First-principles data

| Crystal | Space group | Case | Method | Remark | Result | measured |
|---|---|---|---|---|---|---|
| In3GaN2As2 | Pmm2 | - | PET-MAD-S 1.6 (machine-learned potential) | - | min. optical phonon freq. at Γ (imag. as negative) 62.98 cm⁻¹ | - |
| Sr2TeSe2 | I4/mmm | - | hybrid DFT (HSE06) | - | mean atomic volume 31.1 A^3/atom | - |
| InPbCsCl₆ | P312 | - | DFT (r2SCAN) | - | CBM effective mass 1.22 m_0 | - |
| Cu₃Ni | Pmm2 | using the AuCu₃ cell parameters | DFT-PBEsol | - | calculated band gap 0.00 eV | unstrained Cu0.75Ni0.25 (alloy, Fm-3m): band gap 0 eV (metallic, no gap) |
| B2 FeSi | - | +0.5% biaxial strain parallel to (111) | PET-MAD-S 1.6 (machine-learned potential) | - | mean atomic volume 10.1 A^3/atom | - |
| orthorhombic V₂O₅ | Pmmn | shear strain of +0.75% between the [010] and [001] directions | hybrid DFT (HSE06) | doubtful: it relaxed to a cell whose proportions differ from the given one's by over 8% | calculated direct gap Eg,dir 4.021 eV; total energy per atom referenced to zero strain 0.055 meV/atom; shear stress component 0.158 GPa | unstrained V2O5 (Pmmn): smallest direct gap 2.3 eV (powder, diffuse reflectance) |
| AuAgCu₈ | P2/m | - | vdW-DF3-opt1 | doubtful: it includes the strain energy of another functional's geometry | ΔHf 0.07 eV/atom | - |
| cubic Laves phase Ir₂Sc | - | - | PBEsol+D3(BJ) | - | bulk modulus K 255 GPa | - |
| Ga₄GeSb₂Te | Fmm2 | ordered variant in Fmm2 | SevenNet-0+D3(BJ) (machine-learned potential) | - | S-wave velocity of the polycrystalline material 1.580 km s⁻¹; Debye temperature from elastic wave velocities 174.5 K | - |
| CsCl-type RuHf | - | - | WC | - | bulk modulus K 218 GPa | - |
| CdAuTlS₂ | P2/c | - | DFT (r2SCAN) | - | mean atomic volume 26.1 A^3/atom | - |
| InYb₃C | Pm-3m | - | DFT-PBEsol | doubtful: two programs disagree under PBEsol | mean atomic volume 24.0 A^3/atom | - |